First-principles data

| compound | space group | system | functional | remark | result | measured |
|---|---|---|---|---|---|---|
| UTcC₂ | Pnma, No. 62 | N on the C site (next to 2 Tc and 4 U), 12.5% N-doped | r2SCAN meta-GGA | - | electronic density of states near the Fermi level (within about 0.4 eV) 1.242 states/eV per atom | - |
| CeRuSiH | P4/nmm, No. 129 | neutral Ce vacancy defect, supercell of 32 atoms | N12 | - | total magnetic moment per cell 4.285 μ_B; maximum local spin moment 0.731 μ_B | - |
| SrCuO₂ | - | thin film exposing the (100) face, ~9 Å thick, outermost Cu replaced by Ni | optB88-vdW | - | vacuum work function 2.2 eV | - |
| La2TiRh4Si3 | C222 | Ga substituting for Si (5-fold site), 1 in 9 | r2SCAN meta-GGA | - | electronic density of states near the Fermi level (within about 0.4 eV) 0.647 states/eV per atom | - |
| GeSnO4 | P21/c | - | MACE-MPA-0 (machine-learned potential) | - | E_f -1.8 eV atom⁻¹ | - |
| Ti₂Ru₃Sb₂ | R3m, No. 160 | - | N12 | - | theoretical smallest valence-to-conduction band gap at the same k-point 0.892 eV | - |
| ScIrCoB₂ | I4̄m2, No. 119 | neutral Sc vacancy defect, supercell of 25 atoms | r2SCAN meta-GGA | - | electronic density of states near the Fermi level (within about 0.4 eV) 0.451 states/eV per atom | - |
| CaPd₄In₂ | - | thin film exposing the (100) face, thickness ≈ 12 Å, indices referred to the ordered cell, Mg substituted for the outermost Ca | DFT (PBEsol) | - | vacuum work function 4.3 eV | - |
| CsRb₃Li₄Si₂O₈ | P1, No. 1 | - | DFT (PBEsol) | - | electron band mass 0.44 m_0 | - |
| (101)-oriented Y₅RhPd₄ surface | P4/mmm, No. 123 | 6.8 Å slab | r2SCAN meta-GGA | - | specific surface energy 1.4 J/m2 | - |
| ScBiSb₂S₆ | Cm, No. 8 | - | HSE06+D3(BJ) | doubtful: it includes the strain energy of another functional's geometry | BiSbS₃–ScSbS₃ mixing energy (C2/m endmembers as reference) 10.54 meV/atom | - |
| Sc6OsTe2 | P-62m | Br substituting for Te, 1 in 6 | HSE06 hybrid DFT | doubtful: it includes the strain energy of another functional's geometry | energy of substitution 1.4 eV | - |
| ordered Zr₀.₂₅Ti₀.₇₅N | Cmmm, No. 65 | O on the N site (next to 5 Ti and 1 Zr), 6.25% O-doped | r2SCAN meta-GGA | - | electronic density of states near the Fermi level (within about 0.4 eV) 0.410 states/eV per atom | - |
| Ba₂GaAsO | P1̄, No. 2 | neutral interstitial Ga, supercell of 30 atoms | SCAN | - | theoretical maximum gap around the Fermi energy 0.401 eV; theoretical ε(lowest unoccupied) − ε(highest occupied) 0.000 eV | - |
| MgTi2Pd9 | P4/mmm | neutral Pd vacancy (site 3 of 4), 48-atom cell | HSE06 hybrid DFT | - | electronic density of states near the Fermi level (within about 0.4 eV) 0.312 states/eV per atom | - |
| PtTiNb₂S₈ | P3m1, No. 156 | - | DFT (PBEsol) | - | electronic density of states near the Fermi level (within about 0.4 eV) 0.379 states/eV per atom | - |
| NbNiSn | F4̄3m, No. 216 | neutral interstitial Nb, relative to the pure elements, supercell of 24 atoms | MS1 | doubtful: it includes the strain energy of another functional's geometry | E_f 1.6 eV | - |
| Mg₅ZnO₆ | R32, No. 155 | neutral Zn-on-Mg antisite (site 1 of 2), supercell of 48 atoms | DFT (PBEsol) | - | theoretical maximum gap around the Fermi energy 2.384 eV; theoretical ε(lowest unoccupied) − ε(highest occupied) 2.384 eV | - |
| (010)-oriented Sc₅S₆ surface | C2/m, No. 12 | 16.3 Å slab | vdW-DF3-opt2 | - | electronic density of states near the Fermi level (within about 0.2 eV) 0.484 states/eV per atom | - |
| Cd₄ZnSTe₄ | Imm2, No. 44 | - | Stillinger-Weber (force field) | - | frequency of the lowest Γ-point optical mode (negative values denote imaginary frequencies) 41.34 cm⁻¹ | - |
| Ba₂MgSbO₆ | Fm3̄m, No. 225 | neutral interstitial Sb, relative to the pure elements, supercell of 30 atoms | r2SCAN meta-GGA | - | E_f 0.2 eV | - |
| ordered Hf₀.₈Zr₀.₂C | I4/mmm, No. 139 | neutral Hf vacancy defect (site 2 of 2), supercell of 50 atoms | DFT (PBEsol) | - | electronic density of states near the Fermi level (within about 0.4 eV) 0.229 states/eV per atom | - |
| CsMnBr₃ | P6₃/mmc, No. 194 | - | SevenNet-l3i5 (machine-learned potential) | not the ground state | G_H 4.14 GPa; E_Hill 11.16 GPa; elastic stiffness constant C11 20.56 GPa; elastic stiffness constant C12 8.50 GPa; elastic stiffness constant C13 5.10 GPa; elastic stiffness constant C33 32.39 GPa | C33 39.3 GPa (single crystal, 298 K, ultrasonic phase comparison) |
| CaMgZn2Al | I-4m2 | - | r2SCAN meta-GGA | - | E_f -0.2 eV atom⁻¹ | - |
| CsKCl₂F₂ | I4mm, No. 107 | neutral K-on-Cs antisite, supercell of 30 atoms | HSE06 hybrid DFT | - | theoretical maximum gap around the Fermi energy 4.479 eV; theoretical ε(lowest unoccupied) − ε(highest occupied) 4.479 eV | - |
| ordered Pd₅Se₀.₅S₀.₅ | P1̄, No. 2 | - | r2SCAN meta-GGA | - | volume 15 Å3/atom | - |
| Al₂TiO₅ | Cmc2₁, No. 36 | Zn on the Al site (site 1 of 2), 1-in-12 replacement | AM05 | doubtful: it includes the strain energy of another functional's geometry | energy of substitution 5.9 eV | - |
| HfZr3Sb2P2 | P3m1 | neutral Hf-on-Sb antisite (next to 3 Hf and 3 Zr), 32-atom cell, from the pure elements | r2SCAN meta-GGA | - | E_f 4.9 eV | - |
| In₃Ga₃N₅As | P3m1, No. 156 | C on the N site (site 2 of 5), 1-in-20 replacement | DFT-LDA | doubtful: it includes the strain energy of another functional's geometry | energy of substitution 2.6 eV | - |
| SrSeO₄ | P2₁/c, No. 14 | - | r2SCAN meta-GGA | - | volume 15 Å3/atom | volume 14.52 Å³/atom (diffraction) |
| La3In2Ge | - | (10-10) film, about 9 Å thick (on the ordered crystal's own axes) | DFT (PBEsol) | - | electronic density of states near the Fermi level (within about 0.2 eV) 1.026 states/eV per atom | - |
| SnPb₂TeO₄Br₂ | Amm2, No. 38 | - | MACE-MPA-0 (machine-learned potential) | - | K_0 46 GPa | - |